Simulation summary

We ran DFT (r2SCAN) on trigonal Mn$_2$Na$_4$O$_{10}$RhSc$_3$ (P$\bar{3}$m1, #164) and found that its mean atomic volume is 11 Å^3/atom.
We ran r2SCAN+U+rVV10 on tetragonal Cu$_2$O$_5$Se (P4$_1$2$_1$2, #92) and found that its mean atomic volume is 12 Å^3/atom.
We ran r2SCAN+rVV10 on nevskite (bismuth monoselenide) and found that its mean atomic volume is 30 Å^3/atom. When BiSe (Fm-3m) is measured, the volume is 26.87 Å³/atom (diffraction).
When tetragonal Cs$_5$InTe$_4$ (P$\bar{4}$2m, #111) is calculated with r2SCAN+rVV10, the mean atomic volume is 60 Å^3/atom.